Calculated properties

Task: estimate the r2SCAN+rVV10 result for C₄H₅ErN₂O₇S [P2₁/c, monoclinic].
Answer: cell volume per atom 10 Å3/atom
In the lab, it shows a volume of 10.30 Å³/atom (293 K, diffraction).

Task: estimate the r²SCAN result for TlCmW₂O₈ [C2/c, monoclinic].
Answer: size of the spin moment μ_S per curium atom with spin-orbit interaction included 6.25 Bohr magnetons

Task: estimate the r2SCAN + SOC result for SrZnAsF [P4/nmm].
Answer: spin-orbit-induced spin splitting in the valence band 0.00 meV, linear spin-splitting coefficient for holes 0.00 eV Å, conduction-band spin splitting 0.00 meV and conduction-band spin-splitting coefficient α 0.00 eV Å

Q: What does r²SCAN give for TaAlGe [F222, orthorhombic]?
A: The Fermi-level density of states is 0.30 per eV per atom.